How well do first-principles methods describe SrAg2MnV2O8 (C2/c)?

Volume: calculated: HSE06 13.72 Å³/atom; r²SCAN+U 13.48 Å³/atom | measured: 13.45 Å³/atom (diffraction)